Calculated properties

DFT-PBEsol run on SnZn5Te6 (P3m1) finished: directionally averaged hole effective mass (harmonic mean) = 0.329 m0
rev-vdW-DF2 run on KLiSn4Cl10 (I422) finished: m_e* = 0.59 m0
r2SCAN0 run on LaAlSe2 (Cm) finished: calculated band gap E_g = 1.65 eV
DFT (LDA) run on YGaBr6 (Fm-3m) (remark: doubtful) finished: directionally averaged hole effective mass (harmonic mean) = 1.091 m0
DFT-HSE06 run on chalcopyrite copper indium ditelluride, (001) plane strained biaxially by +2% finished: calculated band gap E_g = 0.93 eV; vs experiment: unstrained CuInTe2 (chalcopyrite, I-42d): band gap = 0.95 eV (298 K)
rVV10 run on C10Br8N2 (P2_1/c), at 2 GPa finished: m_e* = 1.58 m0
DFT-PBEsol run on Ti3MoSi4 (Pm), (001) plane strained biaxially by -3% finished: volume = 13.9 Å3/atom
DFT-HSE06 run on VCuTe2 (P2_1/m), parallel spin configuration finished: largest on-site spin moment = 2.184 Bohr magnetons
DFT-PBEsol run on FeIrNi6 (P4/mmm) finished: volume = 11.1 Å3/atom
rVV10 run on Ir2PtPd (P4/mmm) finished: lowest optical-branch frequency at the BZ center (negative for an imaginary mode) = 84.92 1/cm
DFT-PBEsol run on R-diniobium pentoxide (C2/m) finished: m_e* = 0.59 m0; vs experiment: Nb2O5 (α): electron mass = 4 m_e (oxygen-deficient, n-type, Seebeck effect)
DFT-r2SCAN run on Ag4TeO5 (I4) (remark: doubtful) finished: heat of formation = -0.47 eV atom⁻¹
DFT-r2SCAN run on Pb2TiO4 (I4/mmm), at 9 GPa finished: volume = 13.3 Å3/atom
MS2 run on alpha-elemental tin finished: volume = 34.7 Å3/atom; vs experiment: volume = 34.19 Å³/atom (diffraction)
SevenNet-0 (machine-learned potential) run on K3O4F (I4/mmm) finished: heat of formation = -1.35 eV atom⁻¹
DFT-r2SCAN run on Al4ZrTi2O12 (R-3), +1.5% [11-20] uniaxial strain finished: average Poisson strain = -0.434 %
r2SCAN+rVV10 run on MnN2S2 (P-3m1) finished: density = 2.609 g/cm^3, average nearest-neighbour interatomic distance = 1.845 Å, lattice parameter a = 3.357 Å, c lattice constant = 9.593 Å, ⟨d⟩ from the S site to its 3 NNs = 2.337 Å
N12 run on Hf5Si2N3 (R-3m) finished: heat of formation = -1.31 eV atom⁻¹
HISS+SOC run on MgTaRu2 (P4/mmm) finished: density of states within about 0.2 eV of the Fermi energy = 0.379 states/eV per atom, average Fermi velocity = 6.313 10⁵ m/s
DFT-r2SCAN run on Zr2S3 (C2/m), -2.25% [100] uniaxial strain, lateral dimensions fixed finished: density of states within about 0.2 eV of the Fermi energy = 0.454 states/eV per atom, E_strained − E_unstrained = 5.485 meV atom⁻¹, σ_uniaxial (tensile > 0) = -3.835 GPa
DFT (LDA) run on RuAgF6 (P-31c), at 20 GPa finished: magnetization M = 0.38 μB/atom
TM run on Co4PdCu (P-6), +1.6% [11-20] uniaxial strain, lateral dimensions fixed finished: magnetization M = 1.23 μB/atom
rVV10 run on C8H4Cl2N2 (C2/c), at 8 GPa finished: calculated minimum direct band gap = 2.065 eV
BEEF-vdW run on ordered Hf0.25Zr0.75Si2 (Pm) (remark: doubtful: it includes the strain energy of another functional's geometry) finished: total energy with respect to the Cm-ordered phase = 0.060 meV atom⁻¹
DFT-PBEsol run on VSi7C8 (P3m1) finished: magnetization M = 0.03 μB/atom
DFT-r2SCAN run on LiMnAu2 (Fm-3m), spins parallel finished: volume = 16.0 Å3/atom
r2SCAN+rVV10 run on Zr2Pt2Se5Te3 (Pm) finished: density of states within about 0.4 eV of the Fermi energy = 0.221 states/eV per atom
SevenNet-l3i5 (machine-learned potential) run on KScSSe (R3m) finished: C44 = 26.41 GPa, polycrystalline Poisson's ratio ν (Hill average) = 0.261, aggregate compressional wave velocity V_P = 4.973 km s⁻¹, S-wave velocity of the polycrystalline material = 2.830 km s⁻¹, Debye temperature from elastic constants = 321.6 K
DFT-PBEsol run on Sr2Ta2O7 (Cmc21), -1.5% uniaxial strain along [010] finished: calculated minimum direct band gap = 2.949 eV; vs experiment: unstrained Sr2Ta2O7 (Cmcm): band gap = 4.6 eV (powder)
DFT-HSE06 run on Bi2Ge2O7 (Fd-3m), +2.4% [001] uniaxial strain finished: density = 8.525 g/cm^3, average nearest-neighbour interatomic distance = 2.007 Å, shortest bond length from O to its first coordination sphere = 1.921 Å, longest O–X distance (X = first-shell neighbor) = 2.203 Å, average Poisson strain = -0.695 %
PET-OMat-S (machine-learned potential) run on MoCr2InB4 (Pmmm) finished: lowest optical-branch frequency at the BZ center (negative for an imaginary mode) = 75.14 1/cm
DFT-HSE06 run on Cr3PtAu4 (P2/m), -1.2% [100] uniaxial strain finished: magnetization M = 0.00 μB/atom